How well do first-principles methods describe KPbCr2F9 (Pnma)?

Volume: calculated: r²SCAN+U 14.23 Å³/atom | lab: 14.23 Å³/atom (293 K, diffraction)